Calculations on Fe₅Cd in Cmmm, orthorhombic (cell parameters taken from Fe₅Zn) with HISS (remark: doubtful: it relaxed to a cell whose proportions differ from the given one's by over 8%) yield a D(E) averaged from about 0.2 eV below to about 0.2 eV above EF of 0.275 states/eV per atom, a spin polarization near EF of -21.84 % and a largest atomic spin magnetic moment of 3.194 μ_B.
Calculations on MnPd₅Sb in P4/mmm, tetragonal with r2SCAN yield a D(E) averaged from about 0.2 eV below to about 0.2 eV above EF of 0.289 states/eV per atom, a spin polarization near EF of 34.78 %, a Voigt–Reuss–Hill shear modulus of 55.52 GPa, an aggregate Young's modulus Y (VRH) of 148.1 GPa, a second-order elastic constant C11 of 198.1 GPa and a second-order elastic constant C12 of 112.1 GPa.
Calculations on Cu₂In₃Sb₂ in C2/m, monoclinic with optB88-vdW yield a D(E) averaged from about 0.2 eV below to about 0.2 eV above EF of 0.378 states/eV per atom.
Calculations on CrRu2Rh6 in C2/m (-1.2% biaxial strain in the (001) plane) with PBEsol yield a D(E) averaged from about 0.2 eV below to about 0.2 eV above EF of 1.077 states/eV per atom, an E_strain of 7.703 meV atom⁻¹ and an average of the two in-plane principal stresses (tension taken as positive) of -7.961 GPa.
With r2SCAN-L, we obtain for Mn₆BSi₂ in P-62m, hexagonal (non-spin-polarized) a D(E) averaged from about 0.2 eV below to about 0.2 eV above EF of 1.774 states/eV per atom.
Calculations on Fe₄Ni₂ZnGa in P-4m2, tetragonal with r2SCAN yield a D(E) averaged from about 0.2 eV below to about 0.2 eV above EF of 0.648 states/eV per atom, a spin polarization near EF of -44.42 % and a largest atomic spin magnetic moment of 2.769 μ_B.
With r2SCAN, we obtain for Sn₃Se₄ in C2/m, monoclinic (-1% biaxial strain parallel to (001)) a D(E) averaged from about 0.2 eV below to about 0.2 eV above EF of 0.373 states/eV per atom, an E_strain of 1.206 meV atom⁻¹ and an average of the two in-plane principal stresses (tension taken as positive) of -0.671 GPa.
With r2SCAN, we obtain for Nb3ZnIn2 in P4/mmm (at 9 GPa) (remark: doubtful) a D(E) averaged from about 0.2 eV below to about 0.2 eV above EF of 0.370 states/eV per atom.
With PBEsol+SOC, we obtain for U₂N₂Te in I4/mmm, tetragonal ([100], [001] shear strain component = +3.6%) a D(E) averaged from about 0.2 eV below to about 0.2 eV above EF of 1.557 states/eV per atom, a largest atomic spin magnetic moment of 1.569 μ_B and a maximum magnitude of the site-projected orbital moment of 1.743 μ_B.
With PBEsol, we obtain for Pd4Ag5 in Immm a D(E) averaged from about 0.2 eV below to about 0.2 eV above EF of 0.458 states/eV per atom, a Voigt–Reuss–Hill shear modulus of 50.42 GPa, an aggregate Young's modulus Y (VRH) of 136.3 GPa, a polycrystalline Poisson's ratio ν (Hill average) of 0.352, a longitudinal wave velocity of the polycrystalline aggregate of 4.397 km s⁻¹ and a polycrystalline transverse sound velocity of 2.103 km s⁻¹.
With GAM, we obtain for Mn₅Te₄ in I4/m, tetragonal (magnetic ordering: ferromagnetic) a D(E) averaged from about 0.2 eV below to about 0.2 eV above EF of 0.640 states/eV per atom, a spin polarization near EF of -59.45 % and a largest atomic spin magnetic moment of 4.234 μ_B.
With rVV10, we obtain for Cu₂InSn in Pmc2₁, orthorhombic (remark: doubtful) a D(E) averaged from about 0.2 eV below to about 0.2 eV above EF of 0.351 states/eV per atom.
With vdW-DF-C09, we obtain for KYNb2O6 in I-42m a D(E) averaged from about 0.2 eV below to about 0.2 eV above EF of 0.380 states/eV per atom.
Calculations on zinc-blende FeN with r2SCAN yield a D(E) averaged from about 0.2 eV below to about 0.2 eV above EF of 0.569 states/eV per atom, an average Fermi velocity of 3.991 10⁵ m/s, a Voigt–Reuss–Hill shear modulus of 90.29 GPa, an aggregate Young's modulus Y (VRH) of 245.9 GPa, a second-order elastic constant C11 of 371.9 GPa and a second-order elastic constant C12 of 259.4 GPa.
With r2SCAN+rVV10, we obtain for Hf₂CrNi in P4/mmm, tetragonal a D(E) averaged from about 0.2 eV below to about 0.2 eV above EF of 0.809 states/eV per atom, an average Fermi velocity of 3.576 10⁵ m/s, a spin polarization near EF of -16.33 % and a largest atomic spin magnetic moment of 2.152 μ_B.
Calculations on MgMoIr₂ in P4/mmm, tetragonal with HSE06 yield a D(E) averaged from about 0.2 eV below to about 0.2 eV above EF of 0.409 states/eV per atom and an average Fermi velocity of 7.809 10⁵ m/s.
With r2SCAN, we obtain for Fe₇Pd₂ in P-3m1, trigonal (cell parameters taken from Fe₇Co₂) a D(E) averaged from about 0.2 eV below to about 0.2 eV above EF of 0.543 states/eV per atom, a spin polarization near EF of -61.35 % and a largest atomic spin magnetic moment of 3.035 μ_B.
Calculations on TiHfN₂ in R-3m, rhombohedral (under 8 GPa pressure) with r2SCAN yield a D(E) averaged from about 0.2 eV below to about 0.2 eV above EF of 0.375 states/eV per atom and an average Fermi velocity of 6.716 10⁵ m/s.
With HSE06, we obtain for Sn₄SiGe₃ in Pmm2, orthorhombic a D(E) averaged from about 0.2 eV below to about 0.2 eV above EF of 0.022 states/eV per atom.
With r2SCAN, we obtain for Mn3Ge in Pm-3m (+3% shear strain between [001] and [110]) a D(E) averaged from about 0.2 eV below to about 0.2 eV above EF of 0.612 states/eV per atom, an average Fermi velocity of 2.731 10⁵ m/s, a spin polarization near EF of -37.77 % and a largest atomic spin magnetic moment of 3.105 μ_B. Experiment gives unstrained Mn3Ge (hexagonal, breathing kagome, P63/mmc) an ordered moment of 2.2 μB (for Mn, 10 K, polarized neutron diffraction).
With r2SCAN, we obtain for AcRuCoO₆ in P312, trigonal (-1% biaxial strain parallel to (10-10)) a D(E) averaged from about 0.2 eV below to about 0.2 eV above EF of 0.381 states/eV per atom, a spin polarization near EF of 99.99 %, a largest atomic spin magnetic moment of 1.655 μ_B, an E_strain of 1.839 meV atom⁻¹ and an average of the two in-plane principal stresses (tension taken as positive) of -2.070 GPa.
With BEEF-vdW, we obtain for HfPt₂Al in Fm-3m, cubic a D(E) averaged from about 0.2 eV below to about 0.2 eV above EF of 0.538 states/eV per atom and an average Fermi velocity of 6.318 10⁵ m/s.
With LDA (VWN), we obtain for PtAu₄Zn₄ in I4/mmm, tetragonal a D(E) averaged from about 0.2 eV below to about 0.2 eV above EF of 0.342 states/eV per atom.
Calculations on Ti₂Ni₇ in Fmmm, orthorhombic with rMS-RPBEl yield a D(E) averaged from about 0.2 eV below to about 0.2 eV above EF of 0.959 states/eV per atom.